First-principles data

Pd2NCl (P4_2, no. 77) by DFT-HSE06 -> calculated band gap E_g 0.0 eV
TaTiO4 (P-42_1m, no. 113), in the unit cell of TaNbO4 by DFT (LDA) -> maximum spin magnetic moment on a single atom 0.000 Bohr magnetons
B2 rubidium chloride, +1% (110) biaxial strain, out-of-plane dimension fixed by DFT-PBEsol -> static relative permittivity 8 [observed: unstrained RbCl (NaCl structure, Fm-3m): static permittivity = 4.9 (300 K, 500 Hz to 20 MHz)]
vanadium diboride (P6_3/mmc, no. 194), pressure: 8 GPa by DFT-PBEsol -> a-axis lattice constant 2.897 Å, cell length c 13.22 Å, theoretical density 5.018 g cm⁻³, mean NN distance 1.856 Å, average of the 10 shortest interatomic distances from the V site 2.232 Å [observed: VB2 (P6/mmm) at ambient pressure: density = 5.05 g/cm³]
potassium metastannate (Pnma, no. 62) by DFT-PBEsol -> average volume per atom 17 Å³/atom [observed: volume = 17.66 Å³/atom (diffraction)]
PbTiO3 (Amm2) by DFT-PBE -> average volume per atom 13 Å³/atom [observed: PbTiO3 (P4mm): volume = 12.62 Å³/atom (298 K, diffraction)]
WMoSe2Te2 (P21/m) by r2SCAN+rVV10 -> density of states within about 0.4 eV of the Fermi energy 0.260 states/eV per atom
Fe3Ni5 (Pmm2) by DFT-PBE -> a-axis lattice constant 2.515 Å, b 7.055 Å, cell length c 5.081 Å, theoretical density 8.491 g cm⁻³, mean NN distance 2.490 Å
HfSi5N8 (I-4, no. 82) by GFN1-xTB (tight binding) -> electron effective mass m* 4.35 m_0
PbMoS4 (Cmmm, no. 65) by MACE-MPA-0 (machine-learned potential) -> softest optical mode frequency at q = 0 (negative if unstable) -120.6 1/cm
Ba2NaRuO6 (Fm-3m, no. 225) by DFT-PBE -> average volume per atom 14 Å³/atom
GeSi3 (Cm), -0.5% uniaxial strain along [100] by DFT-PBEsol -> calculated direct gap E_g,dir 0.545 eV
BaCaV2O6 (P4/mmm, no. 123), in the unit cell of SrCaV2O6 by DFT-PBEsol (remark: doubtful) -> magnetic moment per atom 0.1 μ_B/atom
PtPb (P6_3/mmc, no. 194) by DFT-r2SCAN -> density of states within about 0.2 eV of the Fermi energy 0.471 states/eV per atom, Fermi velocity averaged over the Fermi surface 8.259 10⁵ m/s
double perovskite Ba2ScNbO6 (Fm-3m, no. 225) by DFT-PBEsol -> average volume per atom 14 Å³/atom
RuMn3Te8 (R-3, no. 148) by PET-OMat-S (machine-learned potential) -> G_VRH 70.26 GPa, Young's modulus (Voigt–Reuss–Hill average) 169.3 GPa, stiffness matrix element C11 200.0 GPa, stiffness matrix element C12 56.76 GPa, stiffness matrix element C13 47.86 GPa, stiffness matrix element C33 161.5 GPa